Crystal  Symmetry  System  Method  Remark  Result  experimental value
Mo2S3Se  Pm  -  DFT-LDA  -  hole effective mass m_h* harmonically averaged over directions 0.788 m₀  -
B2 ScRu  Pm-3m  -  r2SCAN meta-GGA  -  V/N 16.3 A^3/atom  volume = 16.43 Å³/atom (diffraction)
zinc-blende SiGe  F-43m  neutral Si vacancy, 32-atom cell, Ge-rich  MACE-MPA-0 (machine-learned potential)  -  energy of formation 2.07 eV  -
GaSe  -  As on the Se site in a sheet, 25% As  DFT (PBE)  -  thickness between the outermost atoms 4.662 Å; average nearest-neighbor distance at the 3-coordinate dopant site 2.426 Å; relative change in area per atom 4.665 %  -
HfSnSe4  P2/m  -  DFT-LDA  doubtful: it includes the strain energy of another functional's geometry  E_form -0.77 eV per atom  -
ZrO2  -  (100) film, about 9 Å thick, with Ti for the outermost Zr  DFT (PBE)  -  electron affinity 4.35 eV  -
Cu  -  neutral monovacancy, 27-atom cell, from the pure elements  r2SCAN meta-GGA  -  energy of formation 1.04 eV  Cu (fcc, Fm-3m): vacancy formation energy = 1.27 eV (monovacancy, quenching)
YIn3O6  Pc  -  r2SCAN meta-GGA  -  E_form -2.31 eV per atom  -